Computed values

Task: estimate the r2SCAN meta-GGA result for YAlGa2N4 [I-4] (+0.8% uniaxial strain along [001]).
Answer: lattice parameter a 4.678 Å, cell parameter along the c axis 9.245 Å, calculated density 5.112 g/cm³, mean nearest-neighbour distance 1.970 Å, shortest bond length from N to its first coordination sphere 1.916 Å and d_max from N to its first coordination shell 2.217 Å

Q: What does PET-OMAD-S (machine-learned potential) give for Pt [Im-3m]?
A: The V/N is 15.2 Å³ per atom.
Measurements on Pt (Fm-3m) find a volume of 15.08 Å³/atom (diffraction).

Task: estimate the HSE06 hybrid DFT result for tetragonal perovskite BaTiO3 (+2% biaxial strain in the (001) plane).
Answer: calculated minimum direct energy gap 3.580 eV
Experimentally, unstrained BaTiO3 (P4mm) has a smallest direct gap of 3.05 eV (298 K, optical absorption).

Q: What does WC give for CdMnO2 [C2/m, no. 12]?
A: The largest single-site spin moment (m_max) is 4.045 Bohr magnetons.

Task: estimate the PET-MAD-S 1.6 (machine-learned potential) result for orthorhombic PtSi [Pnma].
Answer: V/N 15.2 Å³ per atom
In experiments on it, the volume is 14.95 Å³/atom (diffraction).

Task: estimate the DFT (PBEsol) result for Li2O [Fm-3m].
Answer: lowest optical-branch frequency at the BZ center (negative for an imaginary mode) 450.5 cm-1

Task: estimate the DFT (PBEsol) result for alpha-cristobalite GeO2 [P41212] (+1% biaxial strain in the (001) plane).
Answer: calculated VBM–CBM gap 3.02 eV
As measured, unstrained GeO2 (amorphous) has an optical gap of 5.63 eV.

Q: What does PBEsol+D3(BJ) give for GaSb [F-43m] (on the lattice of InSb)?
A: The vL (polycrystal) is 3.349 km s⁻¹, the polycrystalline transverse sound velocity is 2.279 km s⁻¹ and the elastic Debye temperature θD is 228.3 K.
Experimentally, unstrained GaSb (zincblende, F-43m) has a Debye temperature of 266 K (300 K).

Q: What does HSE06 hybrid DFT give for ScAlIn2N4 [P2/m] (+1% biaxial strain in the (001) plane) (remark: doubtful: it includes the strain energy of another functional's geometry)?
A: The elastic strain energy is 9.918 meV per atom.

Q: What does revTPSS give for SnSiO4 [Cmmm, no. 65] (-1.5% biaxial strain in the (001) plane)?
A: The lowest optical-branch frequency at the BZ center (negative for an imaginary mode) is 117.9 cm-1.

Task: estimate the GLLB-SC result for SiTe2 [I-42d, no. 122].
Answer: me* 0.39 m_e

Q: What does rev-vdW-DF2 give for TaMoSe4 [P-6m2, no. 187]?
A: The ΔEf is -0.73 eV per atom.

Q: What does PBE+D3(BJ) give for CuAsBr2I2 [P2/m, no. 10] (at 1.5 GPa)?
A: The V/N is 26.9 Å³ per atom.

Q: What does r2SCAN meta-GGA give for rocksalt InSb [Fm-3m, no. 225]?
A: The bulk modulus B0 is 55 GPa.
In experiments on InSb (zincblende, F-43m), the bulk modulus is 48.3 GPa.

Q: What does DFT (PBEsol) give for CdSiAs2 [R3m, no. 160] (-2.4% biaxial strain in the (0001) plane)?
A: The lattice parameter a is 3.998 Å, the cell parameter along the c axis is 20.58 Å, the calculated density is 5.076 g/cm³, the mean nearest-neighbour distance is 2.392 Å, the shortest bond length from As to its first coordination sphere is 2.278 Å and the d_max from As to its first coordination shell is 2.633 Å.
In the lab, unstrained CdSiAs2 (chalcopyrite, I-42d) shows a density of 5.12 g/cm³ (298 K, X-ray).

Q: What does PBE+U give for Rb2V2O5F2 [C2/c, no. 15]?
A: The ΔEf is -2.60 eV per atom.

Q: What does DFT (PBEsol) give for CdMnSSe [Cm, no. 8] (remark: doubtful: the gap is so narrow that the bands may be inverted)?
A: The mh* (harmonic average over directions) is 0.169 m_e.

Q: What does PBE+U give for Zr3TiSe8 [Pmm2, no. 25]?
A: The me* is 0.15 m_e.

Q: What does rVV10 give for Ge2Sc2Te5 [P-3m1] (+3% uniaxial strain along [1-100])?
A: The mean transverse strain ε_trans is -0.725 %.

Task: estimate the vdW-DF2 result for GaScN2 [P3m1, no. 156].
Answer: mh* (harmonic average over directions) 0.671 m_e

Q: What does DFT (PBE) give for InAlBi2 [P-4m2, no. 115] (+2.4% biaxial strain in the (001) plane)?
A: The lattice parameter a is 4.810 Å, the cell parameter along the c axis is 6.458 Å, the calculated density is 6.221 g/cm³, the mean nearest-neighbour distance is 2.866 Å, the shortest bond length from Bi to its first coordination sphere is 2.835 Å and the d_max from Bi to its first coordination shell is 2.962 Å.

Q: What does GW (G0W0@PBE) give for Mg2CdZnO4 [Pm, no. 6] (+1.6% biaxial strain in the (001) plane)?
A: The calculated minimum direct energy gap is 2.367 eV.

Q: What does MACE-MPA-0 (machine-learned potential) give for YNbO4 [P-4m2, no. 115] (at 4 GPa)?
A: The V/N is 11.5 Å³ per atom.
Experimentally, YNbO4 (C2/c) at ambient pressure has a volume of 12.36 Å³/atom (diffraction).

Task: estimate the r2SCAN meta-GGA result for Li4Ti3Cr2O12 [P-1].
Answer: total magnetic moment per atom 0.19 μB/atom

Q: What does DFT (PBE) give for tetragonal SrTiO3 (-2.4% biaxial strain in the (001) plane) (remark: doubtful)?
A: The me* is 0.68 m_e.
Experimentally, unstrained SrTiO3 (I4/mcm) has an electron mass of 1.5 m_e (single crystal, quantum oscillations).

Task: estimate the optB88-vdW result for PdNiSi [P3m1] (+0.5% uniaxial strain along [1-100]) (remark: doubtful: it relaxed to a cell whose proportions differ from the given one's by over 8%).
Answer: calculated VBM–CBM gap 0.00 eV

Q: What does revPBE give for ZrNbN2 [P4/mmm]?
A: The D(E) averaged from about 0.2 eV below to about 0.2 eV above EF is 0.454 states/eV per atom and the ⟨vF⟩ is 8.300 10⁵ m/s.

Task: estimate the DFT (PBEsol) result for Bi4TeSe3 [R-3m] (+2% biaxial strain in the (0001) plane).
Answer: εzz (z normal to the (0001) plane) -3.280 %

Task: estimate the DFT (PBEsol) result for Mg2SSe [R3m].
Answer: bulk modulus B0 53 GPa

Q: What does r2SCAN meta-GGA give for HgZnS2 [P3m1, no. 156]?
A: The me* is 0.09 m_e.

Task: estimate the DFT (PBEsol) result for RuTiAl2 [Fm-3m].
Answer: total magnetic moment per atom 0.11 μB/atom

Task: estimate the WC result for Cu2GaAlO4 [P-3m1, no. 164] (remark: doubtful).
Answer: mh* (harmonic average over directions) 3.186 m_e